Relaxed structures from a DFT study of Bi on Ga's site in GaSb (F-43m)

They can include metastable forms and reference structures, such as a clean host or a free molecule. Learned potentials proposed many of the starting structures, and made any amorphous part.

A periodic cell (BiGa26Sb27, charge +2), relaxed in r2SCAN+rVV10:
54
Lattice="9.157 0 -9.157 0 9.157 -9.157 9.157 9.157 0" pbc="T T T"
Sb 13.78 13.784 -16.747
Sb 16.703 16.684 -16.684
Sb 10.911 10.869 -16.544
Sb 10.692 7.624 -13.68
Sb 7.645 10.678 -13.706
Sb 13.753 10.736 -13.722
Sb 10.722 13.78 -13.697
Sb 16.779 13.781 -13.747
Sb 13.749 16.805 -13.727
Ga 6.116 6.139 -12.199
Ga 9.165 9.166 -12.18
Ga 6.088 12.189 -12.207
Ga 12.204 12.216 -12.18
Sb 16.589 10.842 -10.89
Sb 10.782 16.677 -10.786
Sb 10.67 4.58 -10.651
Sb 7.638 7.644 -10.67
Sb 13.703 7.617 -10.681
Sb 4.587 10.674 -10.656
Sb 10.69 10.689 -10.67
Sb 7.627 13.697 -10.685
Sb 13.721 13.78 -10.698
Ga 12.204 9.16 -9.155
Ga 9.165 12.205 -9.151
Bi 9.185 0.137 -9.139
Ga 6.052 3.11 -9.126
Ga 3.074 6.085 -9.092
Ga 9.16 6.131 -9.146
Ga 6.126 9.166 -9.145
Sb 7.65 4.583 -7.641
Sb 4.62 7.623 -7.625
Sb 10.693 7.64 -7.628
Sb 7.644 10.689 -7.627
Sb 13.733 10.674 -7.64
Sb 10.696 13.705 -7.62
Ga 6.09 0.046 -6.073
Ga 0.078 6.087 -6.077
Ga 6.097 6.056 -6.101
Ga 12.218 6.143 -6.096
Ga 9.162 9.158 -6.12
Ga 6.141 12.218 -6.109
Ga 12.222 12.186 -6.098
Ga 9.124 3.121 -6.022
Ga 3.128 9.065 -6.023
Sb 4.575 4.552 -4.572
Sb 7.631 7.614 -4.625
Sb 10.676 10.674 -4.59
Ga 3.085 0.044 -3.077
Ga 0.043 3.109 -3.107
Ga 9.086 6.082 -3.067
Ga 6.053 9.056 -3.112
Ga 3.054 6.058 -3.042
Ga 6.098 6.087 -0.06
Ga 3.126 3.122 -0.009

A periodic cell (BiGa26Sb27, charge +1, atomic moments summing to 0.5 μB), relaxed in r2SCAN+rVV10 with forces of up to 0.10 eV/Å left:
54
Lattice="9.157 0 -9.157 0 9.157 -9.157 9.157 9.157 0" pbc="T T T"
Sb 13.761 13.761 -16.763
Sb 10.878 10.887 -16.591
Sb 16.643 16.669 -16.62
Sb 10.686 7.628 -13.71
Sb 7.639 10.684 -13.711
Sb 13.747 10.695 -13.723
Sb 16.79 13.75 -13.73
Sb 10.706 13.757 -13.713
Sb 13.749 16.784 -13.724
Ga 6.122 6.118 -12.194
Ga 9.167 9.163 -12.191
Ga 6.105 12.21 -12.203
Ga 12.216 12.213 -12.193
Sb 16.626 10.864 -10.845
Sb 10.85 16.664 -10.832
Sb 10.686 4.595 -10.671
Sb 7.641 7.641 -10.672
Sb 13.722 7.626 -10.674
Sb 4.595 10.683 -10.671
Sb 10.69 10.691 -10.675
Sb 7.636 13.727 -10.677
Sb 13.74 13.752 -10.684
Ga 12.204 9.16 -9.154
Ga 9.161 12.208 -9.152
Bi 9.171 0.057 -9.145
Ga 6.066 3.102 -9.115
Ga 3.086 6.08 -9.121
Ga 9.163 6.122 -9.149
Ga 6.121 9.164 -9.148
Sb 7.64 4.596 -7.627
Sb 4.6 7.631 -7.629
Sb 10.69 7.638 -7.623
Sb 7.637 10.692 -7.624
Sb 13.729 10.679 -7.629
Sb 10.686 13.729 -7.628
Ga 6.067 0.038 -6.051
Ga 3.055 3.049 -6.103
Ga 0.038 6.08 -6.071
Ga 6.099 6.091 -6.096
Ga 12.214 6.124 -6.098
Ga 3.094 9.111 -6.059
Ga 9.157 9.159 -6.111
Ga 6.12 12.213 -6.096
Ga 9.128 3.111 -6.041
Sb 4.579 4.566 -4.576
Sb 7.637 7.626 -4.593
Sb 10.685 10.677 -4.588
Ga 3.105 0.035 -3.092
Ga 0.045 3.097 -3.09
Ga 3.062 6.09 -3.052
Ga 9.127 6.085 -3.069
Ga 6.079 9.104 -3.078
Ga 3.113 3.113 -0.021
Ga 6.092 6.088 -0.026

A periodic cell (BiGa26Sb27, charge -2), relaxed in r2SCAN+rVV10 with forces of up to 0.25 eV/Å left:
54
Lattice="9.157 0 -9.157 0 9.157 -9.157 9.157 9.157 0" pbc="T T T"
Ga 15.165 15.272 -18.196
Sb 10.607 10.51 -16.933
Sb 13.637 13.674 -16.762
Sb 16.687 16.767 -16.647
Ga 12.214 9.244 -15.235
Ga 15.23 12.226 -15.217
Ga 9.046 6.092 -15.128
Sb 10.543 13.659 -13.795
Sb 13.775 16.815 -13.846
Sb 10.653 7.684 -13.726
Sb 7.601 10.733 -13.721
Sb 13.716 10.731 -13.656
Sb 16.719 13.708 -13.61
Ga 12.196 6.187 -12.179
Ga 9.136 9.208 -12.182
Ga 12.201 12.324 -12.179
Ga 15.16 15.278 -12.156
Ga 15.308 9.284 -12.11
Ga 18.241 12.173 -12.107
Sb 11.589 16.147 -11.621
Sb 10.663 4.615 -10.687
Sb 7.61 7.646 -10.681
Sb 10.667 10.747 -10.66
Sb 4.597 10.758 -10.704
Sb 13.736 7.691 -10.635
Sb 7.618 13.84 -10.599
Sb 16.992 10.524 -10.479
Sb 13.696 13.785 -10.519
Bi 9.698 17.211 -9.402
Ga 15.284 12.122 -9.299
Ga 12.13 3.01 -9.171
Ga 6.088 9.186 -9.167
Ga 9.116 6.099 -9.13
Ga 12.177 9.199 -9.118
Ga 9.142 12.254 -9.114
Ga 2.872 6.325 -9.043
Sb 7.582 4.528 -7.659
Sb 10.653 7.641 -7.616
Sb 4.59 7.689 -7.583
Sb 7.602 10.715 -7.618
Sb 13.706 10.773 -7.637
Sb 10.611 13.811 -7.558
Ga 9.15 2.939 -6.22
Ga 6.074 0.1 -6.13
Ga 3.044 3.147 -6.104
Ga 6.154 6.129 -6.11
Ga 12.137 6.07 -6.068
Ga 9.154 9.193 -6.091
Sb 4.576 4.667 -4.562
Sb 10.633 10.817 -4.612
Sb 7.603 7.714 -4.544
Ga 3.126 0.199 -3.225
Ga 6.131 3.166 -3.032
Ga 9.13 6.233 -2.997

A periodic cell (BiGa26Sb27, charge -2, atomic moments summing to 1.1 μB), relaxed in r2SCAN+rVV10 with forces of up to 0.24 eV/Å left:
54
Lattice="9.157 0 -9.157 0 9.157 -9.157 9.157 9.157 0" pbc="T T T"
Ga 15.19 15.3 -18.185
Sb 10.445 10.532 -17.004
Sb 13.657 13.702 -16.757
Sb 16.692 16.86 -16.679
Ga 12.104 9.289 -15.311
Ga 9.149 12.121 -15.332
Ga 9.034 6.144 -15.173
Ga 15.221 12.22 -15.215
Ga 12.175 15.25 -15.214
Sb 10.585 13.67 -13.787
Sb 13.8 16.822 -13.8
Sb 10.646 7.69 -13.73
Sb 13.696 10.685 -13.697
Sb 7.594 10.758 -13.691
Sb 16.754 13.705 -13.649
Ga 12.186 6.191 -12.174
Ga 9.121 9.199 -12.187
Ga 12.199 12.267 -12.195
Ga 15.211 15.251 -12.167
Ga 9.113 3.023 -12.106
Ga 15.313 9.289 -12.108
Sb 11.635 16.162 -11.617
Sb 10.671 4.618 -10.663
Sb 7.606 7.647 -10.668
Sb 10.658 10.729 -10.659
Sb 13.74 7.693 -10.638
Sb 4.591 10.786 -10.642
Sb 13.776 13.679 -10.58
Sb 7.61 13.836 -10.603
Sb 17.003 10.545 -10.465
Bi 9.573 17.125 -9.634
Ga 15.334 12.123 -9.171
Ga 12.103 3.012 -9.097
Ga 9.122 6.111 -9.122
Ga 3.014 6.17 -9.134
Ga 6.083 9.182 -9.148
Ga 12.187 9.201 -9.122
Ga 9.136 12.251 -9.126
Sb 7.592 4.587 -7.599
Sb 10.669 7.646 -7.607
Sb 4.531 7.7 -7.604
Sb 7.611 10.712 -7.606
Sb 13.689 10.77 -7.608
Sb 10.602 13.848 -7.603
Ga 6.077 0.107 -6.095
Ga 3.007 3.173 -6.11
Ga 6.094 6.168 -6.089
Ga 9.158 9.183 -6.077
Sb 10.653 10.788 -4.589
Sb 4.558 4.659 -4.548
Sb 7.612 7.698 -4.53
Ga 3.175 0.213 -3.165
Ga 6.114 3.163 -2.996
Ga 9.144 6.16 -3.018

A periodic cell (BiGa26Sb27, charge -1, atomic moments summing to 0.6 μB), relaxed in r2SCAN+rVV10 with forces of up to 0.12 eV/Å left:
54
Lattice="9.157 0 -9.157 0 9.157 -9.157 9.157 9.157 0" pbc="T T T"
Bi 9.871 9.248 -17.609
Sb 13.817 13.804 -16.836
Sb 16.734 16.776 -16.687
Sb 11.368 11.547 -16.107
Ga 15.205 12.167 -15.266
Ga 12.181 15.205 -15.286
Ga 18.242 15.212 -15.205
Sb 13.71 10.569 -13.761
Sb 13.716 16.734 -13.76
Sb 10.621 7.619 -13.726
Sb 7.567 10.68 -13.748
Sb 16.758 13.641 -13.71
Sb 10.629 13.799 -13.653
Ga 12.202 12.164 -12.266
Ga 12.186 6.129 -12.224
Ga 9.115 9.168 -12.211
Ga 15.302 9.204 -12.165
Ga 18.268 12.128 -12.158
Ga 15.251 15.211 -12.219
Sb 10.652 4.593 -10.733
Sb 7.608 7.614 -10.703
Sb 13.731 7.651 -10.705
Sb 4.571 10.678 -10.746
Sb 10.659 10.69 -10.694
Sb 13.764 13.633 -10.714
Sb 7.613 13.764 -10.694
Sb 10.8 16.761 -10.745
Sb 16.922 10.541 -10.545
Ga 9.147 6.098 -9.165
Ga 15.305 6.179 -9.183
Ga 6.104 9.167 -9.192
Ga 12.193 9.152 -9.171
Ga 15.311 12.124 -9.197
Ga 9.144 12.229 -9.168
Ga 12.273 15.201 -9.225
Sb 7.579 4.594 -7.66
Sb 4.59 7.615 -7.688
Sb 10.654 13.795 -7.657
Sb 10.674 7.624 -7.638
Sb 7.62 10.691 -7.648
Sb 13.704 10.699 -7.644
Ga 2.914 9.057 -6.243
Ga 6.091 6.127 -6.123
Ga 9.142 9.15 -6.116
Ga 15.18 9.146 -6.097
Ga 12.17 12.243 -6.138
Ga 9.044 3.15 -6.044
Sb 4.55 4.608 -4.605
Sb 7.607 7.651 -4.576
Sb 10.665 10.699 -4.604
Ga 6.079 3.082 -3.079
Ga 12.223 9.146 -3.138
Ga 9.124 6.173 -3.005
Ga 3.122 3.153 -0.115

A periodic cell (BiGa26Sb27), relaxed in r2SCAN+rVV10:
54
Lattice="9.157 0 -9.157 0 9.157 -9.157 9.157 9.157 0" pbc="T T T"
Ga 15.229 15.245 -18.271
Sb 10.713 10.731 -16.763
Sb 13.702 13.693 -16.8
Sb 16.544 16.656 -16.489
Ga 15.255 12.205 -15.258
Ga 12.206 15.243 -15.272
Ga 9.161 6.082 -15.218
Sb 13.714 10.661 -13.762
Sb 10.679 13.711 -13.758
Sb 10.68 7.629 -13.721
Sb 7.634 10.709 -13.702
Sb 16.797 13.717 -13.732
Sb 13.744 16.75 -13.739
Ga 6.128 6.095 -12.201
Ga 12.237 6.128 -12.199
Ga 9.163 9.167 -12.199
Ga 15.255 9.167 -12.221
Ga 12.218 12.206 -12.223
Ga 6.149 12.279 -12.18
Ga 9.228 15.276 -12.22
Sb 10.987 16.694 -10.88
Sb 16.641 10.927 -10.83
Sb 10.699 4.61 -10.683
Sb 7.637 7.637 -10.683
Sb 13.757 7.647 -10.658
Sb 4.628 10.71 -10.693
Sb 10.69 10.699 -10.682
Sb 13.749 13.724 -10.691
Sb 7.674 13.809 -10.653
Ga 3.113 6.076 -9.156
Ga 9.165 6.122 -9.154
Ga 6.122 9.168 -9.155
Ga 12.208 9.168 -9.155
Ga 9.163 12.224 -9.156
Ga 6.066 3.112 -9.109
Sb 7.638 4.61 -7.618
Sb 4.604 7.629 -7.635
Sb 10.695 7.638 -7.624
Sb 7.641 10.698 -7.628
Sb 13.718 10.698 -7.618
Sb 10.681 13.772 -7.643
Ga 3.051 3.093 -6.11
Ga 9.138 3.053 -6.107
Ga 6.129 6.132 -6.077
Ga 3.04 9.126 -6.122
Ga 9.17 9.172 -6.108
Ga 6.023 0.063 -5.999
Sb 4.593 4.596 -4.573
Sb 7.669 7.65 -4.554
Sb 10.711 10.694 -4.594
Ga 3.171 0.053 -3.137
Ga 0.056 3.103 -3.094
Bi 9.02 9 -0.108
Ga 3.048 3.038 -0.039

A periodic cell (BiGa26Sb27), relaxed in r2SCAN+rVV10 with forces of up to 0.11 eV/Å left:
54
Lattice="9.157 0 -9.157 0 9.157 -9.157 9.157 9.157 0" pbc="T T T"
Ga 15.215 15.247 -18.206
Sb 10.544 10.575 -16.904
Sb 13.646 13.653 -16.807
Sb 16.578 16.67 -16.446
Ga 15.222 12.189 -15.269
Ga 12.176 15.213 -15.274
Ga 9.17 6.065 -15.188
Ga 6.02 9.203 -15.112
Sb 13.634 10.662 -13.814
Sb 10.637 13.657 -13.807
Sb 16.76 13.719 -13.754
Sb 10.679 7.621 -13.694
Sb 7.613 10.712 -13.667
Sb 13.715 16.727 -13.739
Ga 3.171 9.185 -12.271
Ga 12.257 6.151 -12.155
Ga 9.151 9.154 -12.184
Ga 15.205 9.226 -12.235
Ga 12.18 12.197 -12.231
Ga 9.23 15.245 -12.239
Ga 15.259 15.238 -12.194
Ga 6.148 12.292 -12.133
Sb 16.555 11.052 -10.88
Sb 11.004 16.647 -10.874
Sb 10.69 4.626 -10.669
Sb 7.615 7.625 -10.679
Sb 4.612 10.704 -10.678
Sb 10.677 10.689 -10.665
Sb 13.7 13.719 -10.693
Sb 13.775 7.68 -10.621
Sb 7.675 13.829 -10.613
Ga 6.015 3.151 -9.078
Ga 3.103 6.05 -9.122
Ga 9.149 6.126 -9.137
Ga 6.104 9.15 -9.143
Ga 12.207 9.182 -9.12
Ga 9.16 12.217 -9.135
Sb 7.614 4.624 -7.598
Sb 4.586 7.62 -7.617
Sb 10.679 7.644 -7.608
Sb 7.629 10.685 -7.621
Sb 13.723 10.701 -7.573
Sb 10.681 13.749 -7.605
Ga 9.094 2.973 -6.164
Ga 2.956 9.117 -6.174
Ga 3.056 3.084 -6.059
Ga 9.164 9.179 -6.08
Ga 6.122 6.15 -6.036
Sb 10.704 10.692 -4.553
Sb 4.594 4.608 -4.533
Sb 7.656 7.678 -4.514
Ga 0.046 3.15 -3.105
Bi 8.813 8.891 -0.337
Ga 2.97 2.973 -0.036

A periodic cell (BiGa26Sb27, charge -1, atomic moments summing to 0.6 μB), relaxed in r2SCAN+rVV10 with forces of up to 0.22 eV/Å left:
54
Lattice="9.157 0 -9.157 0 9.157 -9.157 9.157 9.157 0" pbc="T T T"
Ga 12.095 12.126 -18.248
Ga 15.176 15.274 -18.193
Sb 10.431 10.445 -17.075
Sb 13.618 13.702 -16.768
Sb 16.599 16.747 -16.53
Ga 12.083 9.215 -15.388
Ga 9.212 12.065 -15.376
Ga 15.208 12.226 -15.263
Ga 9.113 6.109 -15.168
Ga 12.193 15.273 -15.203
Ga 6.056 9.239 -15.126
Sb 13.636 10.685 -13.811
Sb 10.628 13.652 -13.831
Sb 10.682 7.669 -13.726
Sb 7.644 10.764 -13.689
Sb 16.736 13.726 -13.707
Sb 13.736 16.819 -13.69
Ga 15.195 9.235 -12.262
Ga 9.168 3.126 -12.199
Ga 6.087 6.113 -12.163
Ga 12.223 6.173 -12.174
Ga 9.152 9.185 -12.193
Ga 12.199 12.241 -12.229
Sb 11.279 16.406 -11.21
Sb 16.726 10.779 -10.764
Sb 10.708 4.615 -10.661
Sb 7.641 7.646 -10.668
Sb 10.683 10.725 -10.671
Sb 13.794 13.659 -10.652
Sb 13.755 7.692 -10.646
Sb 4.638 10.803 -10.628
Sb 7.657 13.866 -10.606
Ga 6.127 9.187 -9.155
Ga 6.143 3.047 -9.091
Ga 3.159 6.066 -9.129
Ga 9.169 6.124 -9.133
Ga 12.209 9.207 -9.128
Ga 9.174 12.262 -9.14
Sb 7.665 4.591 -7.592
Sb 4.594 7.677 -7.624
Sb 10.696 7.661 -7.606
Sb 7.635 10.739 -7.62
Sb 13.728 10.726 -7.578
Sb 10.666 13.831 -7.61
Ga 3.06 3.153 -6.096
Ga 6.132 6.147 -6.1
Ga 9.179 9.21 -6.102
Sb 7.637 7.698 -4.576
Sb 10.69 10.773 -4.584
Sb 4.599 4.652 -4.548
Ga 3.184 0.204 -3.096
Ga 9.163 6.081 -3.141
Ga 6.164 3.174 -2.994
Bi 8.841 8.315 -0.7

A periodic cell (BiGa26Sb27), relaxed in r2SCAN+rVV10:
54
Lattice="9.157 0 -9.157 0 9.157 -9.157 9.157 9.157 0" pbc="T T T"
Ga 15.23 15.251 -18.253
Sb 10.687 10.692 -16.79
Sb 13.694 13.683 -16.803
Sb 16.548 16.673 -16.483
Ga 12.196 15.226 -15.272
Ga 9.149 6.079 -15.215
Sb 13.703 10.647 -13.768
Sb 10.666 13.683 -13.774
Sb 10.675 7.622 -13.718
Sb 7.623 10.702 -13.695
Sb 16.779 13.71 -13.742
Sb 13.724 16.739 -13.734
Ga 12.238 6.132 -12.19
Ga 9.157 9.16 -12.197
Ga 15.252 9.171 -12.216
Ga 12.206 12.191 -12.226
Ga 6.15 12.281 -12.168
Ga 15.269 15.239 -12.204
Ga 9.225 15.254 -12.229
Sb 11.001 16.668 -10.9
Sb 16.64 10.93 -10.823
Sb 10.695 4.606 -10.685
Sb 7.628 7.624 -10.69
Sb 4.628 10.706 -10.687
Sb 10.683 10.689 -10.675
Sb 13.741 13.703 -10.693
Sb 13.76 7.649 -10.648
Sb 7.673 13.811 -10.639
Ga 3.117 6.063 -9.156
Ga 9.162 6.119 -9.155
Ga 6.122 9.156 -9.157
Ga 6.062 3.108 -9.101
Ga 12.209 9.169 -9.144
Ga 9.163 12.22 -9.15
Sb 7.635 4.608 -7.616
Sb 4.602 7.622 -7.636
Sb 10.692 7.631 -7.622
Sb 7.642 10.687 -7.628
Sb 13.714 10.701 -7.605
Sb 10.676 13.772 -7.638
Ga 9.123 3.022 -6.124
Ga 3.049 3.101 -6.101
Ga 6.128 6.133 -6.071
Ga 3.026 9.116 -6.132
Ga 9.17 9.164 -6.102
Ga 6.087 12.189 -6.109
Ga 6.006 0.055 -5.984
Sb 4.595 4.599 -4.561
Sb 10.704 10.697 -4.592
Sb 7.668 7.647 -4.545
Ga 3.168 0.062 -3.137
Ga 0.044 3.109 -3.098
Bi 9.006 8.961 -0.151
Ga 3.034 3.026 -0.038

A periodic cell (BiGa26Sb27), relaxed in r2SCAN+rVV10:
54
Lattice="9.157 0 -9.157 0 9.157 -9.157 9.157 9.157 0" pbc="T T T"
Ga 15.251 15.255 -18.277
Sb 13.735 13.714 -16.794
Sb 10.809 10.863 -16.668
Sb 16.567 16.689 -16.529
Ga 12.201 15.226 -15.265
Ga 9.142 6.086 -15.223
Sb 10.674 7.633 -13.733
Sb 7.619 10.688 -13.705
Sb 13.742 10.658 -13.727
Sb 10.673 13.712 -13.734
Sb 16.795 13.713 -13.726
Sb 13.739 16.73 -13.727
Ga 6.126 6.081 -12.188
Ga 12.236 6.141 -12.208
Ga 9.161 9.159 -12.198
Ga 15.281 9.168 -12.187
Ga 12.216 12.197 -12.212
Ga 6.135 12.256 -12.186
Ga 9.194 15.258 -12.215
Sb 10.949 16.684 -10.896
Sb 16.687 10.892 -10.776
Sb 10.701 4.617 -10.692
Sb 7.636 7.628 -10.679
Sb 13.76 7.644 -10.654
Sb 4.616 10.693 -10.697
Sb 10.687 10.686 -10.674
Sb 13.746 13.714 -10.677
Sb 7.659 13.782 -10.653
Ga 3.095 6.082 -9.167
Ga 6.117 9.16 -9.153
Ga 9.162 12.214 -9.151
Bi 9.158 18.239 -9.157
Ga 6.068 3.096 -9.098
Ga 9.166 6.115 -9.149
Ga 12.209 9.158 -9.147
Sb 7.624 4.616 -7.614
Sb 4.584 7.633 -7.638
Sb 10.695 7.626 -7.616
Sb 7.64 10.686 -7.625
Sb 13.712 10.693 -7.608
Sb 10.67 13.776 -7.643
Ga 3.041 3.098 -6.112
Ga 9.107 3.08 -6.072
Ga 6.108 6.139 -6.079
Ga 3.058 9.142 -6.099
Ga 9.165 9.157 -6.101
Ga 6.101 12.197 -6.096
Ga 6.009 0.037 -6.002
Sb 4.587 4.593 -4.57
Sb 7.657 7.644 -4.55
Sb 10.704 10.691 -4.596
Ga 3.153 0.039 -3.141
Ga 0.054 3.093 -3.083
Ga 3.09 3.085 -0.054

A periodic cell (BiGa26Sb27, charge -1, atomic moments summing to 0.6 μB), relaxed in r2SCAN+rVV10 with forces of up to 0.13 eV/Å left:
54
Lattice="9.157 0 -9.157 0 9.157 -9.157 9.157 9.157 0" pbc="T T T"
Sb 10.696 10.656 -16.814
Sb 13.686 13.721 -16.743
Sb 16.641 16.782 -16.659
Ga 9.049 6.127 -15.173
Ga 12.233 9.211 -15.218
Ga 15.247 12.223 -15.218
Ga 12.161 15.251 -15.219
Sb 10.605 13.631 -13.813
Sb 13.715 16.828 -13.759
Sb 10.654 7.676 -13.734
Sb 7.584 10.703 -13.728
Sb 13.749 10.705 -13.663
Sb 16.729 13.742 -13.643
Ga 12.19 6.167 -12.193
Ga 9.131 9.195 -12.194
Ga 12.204 12.265 -12.184
Ga 15.172 15.279 -12.163
Ga 15.32 9.221 -12.129
Ga 18.252 12.202 -12.144
Sb 11.411 16.21 -11.451
Sb 10.662 4.614 -10.687
Sb 7.603 7.65 -10.683
Sb 13.731 7.673 -10.657
Sb 10.662 10.723 -10.668
Sb 4.592 10.761 -10.679
Sb 13.758 13.701 -10.581
Sb 7.607 13.812 -10.635
Sb 16.951 10.573 -10.536
Bi 9.671 17.538 -9.272
Ga 12.18 3.083 -9.156
Ga 6.092 9.187 -9.159
Ga 15.304 12.121 -9.202
Ga 9.129 6.119 -9.145
Ga 15.185 6.115 -9.085
Ga 3.028 6.151 -9.098
Ga 12.184 9.188 -9.136
Ga 9.136 12.245 -9.141
Sb 7.592 4.574 -7.651
Sb 10.668 7.639 -7.621
Sb 4.575 7.673 -7.609
Sb 7.612 10.713 -7.616
Sb 13.691 10.752 -7.629
Sb 10.595 13.838 -7.609
Ga 9.097 2.98 -6.18
Ga 3.014 3.157 -6.133
Ga 6.114 6.127 -6.106
Ga 9.158 9.179 -6.098
Ga 15.18 9.212 -6.097
Sb 4.558 4.641 -4.572
Sb 7.618 7.673 -4.565
Sb 10.631 10.803 -4.615
Ga 3.087 0.196 -3.154
Ga 9.117 6.072 -3.114
Ga 6.114 3.134 -3.049

A periodic cell (BiGa63Sb64, charge +2), relaxed in r2SCAN+rVV10:
128
Lattice="-12.2093 0 12.2093 0 12.2093 12.2093 -12.2093 12.2093 0" pbc="T T T"
Ga -3.116 3.109 0.044
Ga -6.11 6.11 0.015
Ga -9.113 9.106 0.054
Ga -3.102 0.05 3.102
Ga -6.113 3.057 3.06
Ga -0.048 3.11 3.117
Ga -9.146 6.087 3.065
Ga -3.062 6.105 3.061
Ga -12.157 9.108 3.099
Ga -6.094 9.14 3.065
Ga -9.1 12.151 3.114
Sb -4.58 4.574 4.579
Sb -7.631 7.625 4.581
Sb -10.68 10.676 4.609
Sb -13.733 13.732 4.607
Ga -6.105 0.014 6.105
Ga -9.15 3.056 6.098
Ga -3.063 3.059 6.114
Ga -12.196 6.11 6.1
Ga -6.107 6.097 6.105
Ga -0.017 6.109 6.109
Ga -9.145 9.14 6.12
Ga -3.068 9.141 6.092
Ga -15.259 9.161 6.112
Ga -12.208 12.205 6.128
Ga -6.106 12.194 6.105
Ga -9.16 15.258 6.117
Sb -7.632 4.575 7.631
Sb -10.684 7.629 7.637
Sb -4.582 7.624 7.628
Sb -13.736 10.679 7.639
Sb -7.633 10.685 7.634
Sb -16.786 13.732 7.635
Sb -10.682 13.734 7.636
Sb -13.733 16.782 7.633
Ga -9.113 0.048 9.108
Ga -12.168 3.11 9.095
Ga -3.067 6.087 9.146
Ga -6.118 9.14 9.144
Ga -0.056 9.106 9.11
Ga -3.114 12.151 9.097
Ga -6.101 3.057 9.151
Ga -15.262 6.118 9.157
Ga -9.152 6.104 9.152
Ga -18.307 9.162 9.16
Ga -12.207 9.156 9.162
Ga -15.26 12.209 9.161
Ga -9.161 12.204 9.161
Ga -12.213 15.255 9.161
Ga -6.117 15.258 9.159
Ga -9.162 18.305 9.16
Sb -10.687 4.592 10.686
Sb -13.737 7.633 10.683
Sb -7.636 7.63 10.683
Sb -16.783 10.681 10.684
Sb -10.684 10.682 10.685
Sb -4.606 10.676 10.679
Sb -19.821 13.733 10.688
Sb -13.734 13.731 10.685
Sb -7.636 13.734 10.681
Sb -16.789 16.781 10.688
Sb -10.682 16.78 10.681
Sb -13.74 19.808 10.682
Bi -12.209 0.029 12.209
Ga -9.097 3.111 12.171
Ga -12.211 6.119 12.21
Ga -6.101 6.11 12.197
Ga -3.099 9.108 12.158
Ga -15.259 9.157 12.212
Ga -9.161 9.156 12.207
Ga -18.297 12.207 12.211
Ga -12.21 12.206 12.209
Ga -6.126 12.205 12.206
Ga -15.26 15.255 12.208
Ga -9.161 15.255 12.212
Ga -12.211 18.29 12.209
Sb -13.735 4.593 13.733
Sb -16.783 7.63 13.734
Sb -10.684 7.632 13.736
Sb -19.814 10.677 13.739
Sb -13.735 10.682 13.734
Sb -7.638 10.68 13.735
Sb -16.785 13.734 13.737
Sb -10.686 13.731 13.733
Sb -4.604 13.732 13.731
Sb -13.738 16.78 13.738
Sb -7.633 16.782 13.732
Sb -16.797 19.83 13.746
Sb -10.683 19.807 13.739
Sb -19.818 16.811 13.752
Sb -22.726 13.899 13.908
Sb -13.88 22.75 13.88
Ga -9.158 6.119 15.263
Ga -12.214 9.156 15.258
Ga -6.113 9.161 15.259
Ga -15.261 12.205 15.258
Ga -9.161 12.21 15.258
Ga -18.303 15.259 15.261
Ga -12.208 15.256 15.258
Ga -15.259 18.305 15.259
Sb -13.737 7.63 16.783
Sb -16.787 10.684 16.785
Sb -10.684 10.679 16.78
Sb -19.824 13.748 16.805
Sb -13.739 13.735 16.782
Sb -7.635 13.732 16.784
Sb -22.877 16.809 16.81
Sb -16.788 16.789 16.788
Sb -10.687 16.781 16.787
Sb -19.838 19.842 16.791
Sb -13.745 19.83 16.797
Sb -16.801 22.883 16.8
Ga -9.161 9.162 18.307
Ga -12.214 12.205 18.29
Ga -15.26 15.259 18.303
Ga -18.314 18.314 18.314
Sb -13.74 10.677 19.81
Sb -16.805 13.748 19.823
Sb -10.691 13.732 19.814
Sb -19.84 16.789 19.839
Sb -13.751 16.811 19.817
Sb -22.883 19.829 19.829
Sb -16.79 19.843 19.837
Sb -19.827 22.883 19.826
Sb -13.906 13.897 22.723
Sb -22.748 22.744 22.745
Sb -16.81 16.809 22.876
Sb -19.831 19.83 22.881
